Ba2SiO4 (Pnma): theory against experiment

### Formation energy
| source | value | notes |
|---|---|---|
| r²SCAN | -3.159 eV/atom | calculated |
| lab | -2297 kJ/mol, or -3.401 eV/atom | formation enthalpy, 298 K, calorimetry |

### Density
| source | value | notes |
|---|---|---|
| r²SCAN | 4.65 g/cm³ | calculated |
| lab | 5.48 g/cm³ | Eu2+-activated phosphor |
| lab | 5.4 g/cm³ | - |

### Volume
| source | value | notes |
|---|---|---|
| r²SCAN | 18.7 Å³/atom | calculated |
| lab | 15.84 Å³/atom | diffraction |